Simulation summary

silver magnesium aluminum telluride (AgMg2AlTe4) (space group Pmn21) was studied in r2SCAN, where its volume per atom equals 32.3 Å^3/atom.

Bi3TeS2 (space group P-3m1) was studied in vdW-DF-cx, where its volume per atom equals 29.1 Å^3/atom.

scheelite-type CaMoO4 (space group I41/a) was studied in r2SCAN, where its volume per atom equals 12.9 Å^3/atom. In the lab, it shows a volume of 12.99 Å³/atom (298 K, diffraction).

Within r2SCAN, RbAlSi3O8 (space group P-1) is found to have a volume per atom of 14.4 Å^3/atom.